Calculated properties

crystal	space group	case	theory	remark	result	experiment
fcc Cu(110)	-	6.3 Å film	DFT-PBE	doubtful	density of electronic states g(E) within roughly 0.2 eV on either side of the Fermi level 0.350 states/eV per atom	-
hexagonal SnFe$_3$(0001)	P6$_3$/mmc	6.4 Å film	DFT-PBEsol	-	net magnetization 1.69 μB/atom	-
antifluorite Mg2Ge	Fm-3m	(111) surface, 11.0 Å film	DFT-PBE	-	calculated bandgap 0.52 eV	bulk Mg2Ge (antifluorite, Fm-3m): band gap = 0.54 eV (298 K)
GaAlO3	R-3	(10-11) surface, 16.1 Å film	optB88-vdW	-	calculated minimum vertical band gap 2.740 eV	GaAlO3 (alloy, R-3c): band gap = 6.45 eV (film, XPS energy-loss onset)
2H beta-GaSe	-	2D sheet, 1 layer	PBE0@PBE	-	VBM depth below vacuum 6.65 eV	GaSe (P-6m2): ionisation energy = 5.4 eV (ultraviolet photoemission in ultrahigh vacuum)
ScInN2	Pmmn	-	PW91	-	calculated bandgap 1.81 eV	-
MgZnTe2	R3m	-	DFT-r2SCAN	-	calculated bandgap 1.92 eV	-
orthorhombic SiGe(001)	Pmma	11.0 Å film, hydrogen-capped	MS2	-	calculated bandgap 1.46 eV	Si0.5Ge0.5 (alloy, amorphous): optical gap = 1.43 eV (film, hydrogenated a-Si,Ge:H, about 50 at.% Ge, magnetron sputtered, Tauc plot)
tetragonal CaBGeP(100)	P4/nmm	6.0 Å film	DFT (LDA)	-	workfunction 4.30 eV	-
orthorhombic CuSeS	Pca2$_1$	-	DFT-PBE	-	heat of formation -0.08 eV atom⁻¹	-
GaInN$_2$	-	thin (010)-oriented layer, about 12 Å thick (on the ordered crystal's own axes), with Y for the outermost In	WC	-	calculated bandgap 0.76 eV	-
tetragonal Ta$_2$Si(101)	I4/mcm	9.8 Å film	DFT-PBE	-	density of electronic states g(E) within roughly 0.2 eV on either side of the Fermi level 0.838 states/eV per atom	-
AuCu3-type In$_3$Y	Pm$\bar{3}$m	-	DFT (LDA)	doubtful	avg. Fermi velocity v$_F$ 6.875 10⁵ m/s	-
monoclinic SbBr$_3$	C2/m	-	HSE06@PBE	-	calculated bandgap 2.87 eV	-
trigonal SnGe$_2$	P3m1	neutral Sn vacancy defect (site 1 of 2), 24-atom cell, Sn-rich	DFT-r2SCAN	-	E$_{form}$ 2.80 eV	-
orthorhombic Se(110)	Pbam	14.5 Å film	SevenNet-l3i5 (machine-learned potential)	-	γ$_{surf}$ 0.03 J/m²	Se (P3121): mean surface energy = 0.291 J/m² (sessile drop)